| formula | symmetry | system | method | result | experiment |
|---|---|---|---|---|---|
| C2H8INOGe | P-1 | at a pressure of 4.5 GPa | vdW-DF2 | cell volume per atom 10.6 Å^3/atom | - |
| B2 RhIn | - | uniaxial strain ∥ [111]: +0.5% | DFT-r2SCAN | cell length a 3.212 Å; theoretical density 10.91 g cm⁻³; mean distance to the closest neighbouring atom 2.777 Å; shortest Rh–X distance (X in the first shell) 2.777 Å; longest Rh–X distance (X = first-shell neighbor) 2.793 Å; mean transverse strain ε_trans -0.146 % | unstrained RhIn (Pm-3m): a = 3.196 Å (diffraction) |
| lithium yttrium oxide LiYO2 | P4/nmm | - | DFT-PBEsol | K_0 120 GPa | - |
| intermetallic Ta2W3Mo2 | R-3m | - | SCAN+rVV10 | N(E) within ~0.2 eV of E_F 0.397 states/eV per atom | - |
| Au2In4Sb | I4mm | - | DFT-PBEsol | cell volume per atom 22.6 Å^3/atom | - |
| copper bismuth aluminum selenide Cu2BiAlSe4 | I-42m | - | PBE0 | computed band-gap energy 1.54 eV | - |
| U2PtC2 | I4/mmm | - | DFT-PBEsol | lowest Γ-point phonon frequency excluding acoustic modes (imaginary reported as negative) 98.34 cm-1 | - |
| C18H18Br2N2O2 | P-1 | at 2 GPa | r2SCAN+D3(BJ)-ATM | hole effective mass (harmonic mean over directions) 2.001 m_e | - |